lithium tantalum boride (LiTaB4) [P6/mmm, #191] | isotropic Eliashberg theory in PBEsol | superconducting transition temperature from isotropic Eliashberg theory 0.0 K
Pd2AlSi [Fm-3m] | isotropic Eliashberg theory in PBEsol | superconducting transition temperature from isotropic Eliashberg theory 3.2 K
CuIn2 [Fm-3m] | isotropic Eliashberg theory in r²SCAN | superconducting transition temperature from isotropic Eliashberg theory 0.0 K
aluminum hafnium nitride (AlHf3N2) [P63/mmc, #194] | isotropic Eliashberg theory in PBEsol | superconducting transition temperature from isotropic Eliashberg theory 0.4 K
hexagonal ReB2 [P63/mmc] | isotropic Eliashberg theory in PBEsol | superconducting transition temperature from isotropic Eliashberg theory 0.0 K
intermetallic Lu4RuOs [Cmmm, #65] | isotropic Eliashberg theory in PBEsol | superconducting transition temperature from isotropic Eliashberg theory 0.0 K
intermetallic Li2PdAl [F-43m, #216] | isotropic Eliashberg theory in PBEsol | superconducting transition temperature from isotropic Eliashberg theory 0.1 K
ScCuSi [P63mc] | isotropic Eliashberg theory in PBEsol | superconducting transition temperature from isotropic Eliashberg theory 0.0 K
intermetallic La5ThIn2 [I4/mmm, #139] | isotropic Eliashberg theory in PBEsol | superconducting transition temperature from isotropic Eliashberg theory 9.8 K
Rh2BH [P63/mmc, #194] | isotropic Eliashberg theory in PBEsol | superconducting transition temperature from isotropic Eliashberg theory 0.4 K
intermetallic ScAu2In [Fm-3m, #225] | isotropic Eliashberg theory in PBEsol | superconducting transition temperature from isotropic Eliashberg theory 1.2 K [expt.: ScAu2In (CsCl type, Pm-3m): superconducting temperature = 3.02 K]
LiNb2S4 [P-3m1] | isotropic Eliashberg theory in PBEsol | superconducting transition temperature from isotropic Eliashberg theory 1.4 K
thallium lead tin telluride (TlPbSnTe3) [P3m1, #156] | isotropic Eliashberg theory in PBEsol | superconducting transition temperature from isotropic Eliashberg theory 3.7 K
SrSnP [P4/nmm] | isotropic Eliashberg theory in r²SCAN | superconducting transition temperature from isotropic Eliashberg theory 1.3 K [expt.: superconducting temperature = 2.3 K (by heat capacity, on a single crystal)]
GaBr [P-3m1] | isotropic Eliashberg theory in PBEsol | superconducting transition temperature from isotropic Eliashberg theory 1.5 K
SrGeH [Cmcm, #63] | isotropic Eliashberg theory in PBEsol | superconducting transition temperature from isotropic Eliashberg theory 0.8 K
body-centered cubic niobium | isotropic Eliashberg theory in r²SCAN | superconducting transition temperature from isotropic Eliashberg theory 16.5 K [expt.: superconducting temperature = 9.25 K (bcc)]
RhHg2 [Fm-3m] | isotropic Eliashberg theory in PBEsol | superconducting transition temperature from isotropic Eliashberg theory 0.0 K
lithium silicide (Li5Si2) [R-3m, #166] | isotropic Eliashberg theory in r²SCAN | superconducting transition temperature from isotropic Eliashberg theory 0.0 K
ThCr2Si2-type Rh2BaAs2 [I4/mmm, #139] | isotropic Eliashberg theory in PBEsol | superconducting transition temperature from isotropic Eliashberg theory 0.7 K
intermetallic Ti2Rh [I4/mmm, #139] | isotropic Eliashberg theory in PBEsol | superconducting transition temperature from isotropic Eliashberg theory 0.0 K
intermetallic TlInPb2 [P4/mmm, #123] | isotropic Eliashberg theory in PBEsol | superconducting transition temperature from isotropic Eliashberg theory 3.9 K
Li2ScIn [Fm-3m] | isotropic Eliashberg theory in PBEsol | superconducting transition temperature from isotropic Eliashberg theory 0.0 K
strontium ruthenium boride (SrRu2B2) [I4/mmm, #139] | isotropic Eliashberg theory in PBEsol | superconducting transition temperature from isotropic Eliashberg theory 0.1 K
Ni3Sn-type lanthanum trialuminide | isotropic Eliashberg theory in PBEsol | superconducting transition temperature from isotropic Eliashberg theory 0.0 K
intermetallic Ra2PbBi2 [Immm, #71] | isotropic Eliashberg theory in PBEsol | superconducting transition temperature from isotropic Eliashberg theory 2.8 K
intermetallic KHg2In2 [I4/mmm, #139] | isotropic Eliashberg theory in PBEsol | superconducting transition temperature from isotropic Eliashberg theory 1.8 K
intermetallic SrCu2Ga [R-3m, #166] | isotropic Eliashberg theory in PBEsol | superconducting transition temperature from isotropic Eliashberg theory 0.3 K
CoZrGeH [P4/nmm, #129] | isotropic Eliashberg theory in PBEsol | superconducting transition temperature from isotropic Eliashberg theory 0.0 K
Sn2SbAs [R-3m] | isotropic Eliashberg theory in r²SCAN | superconducting transition temperature from isotropic Eliashberg theory 1.6 K
niobium carbide [P63/mmc, #194] | isotropic Eliashberg theory in PBEsol | superconducting transition temperature from isotropic Eliashberg theory 1.5 K [expt.: NbC (cubic, Fm-3m): superconducting temperature = 12 K (high density pressed powder, heated to 2600 C)]
ordered Nb6Sn0.5Ge0.5Sb [Fm-3, #202] | isotropic Eliashberg theory in r²SCAN | superconducting transition temperature from isotropic Eliashberg theory 19.6 K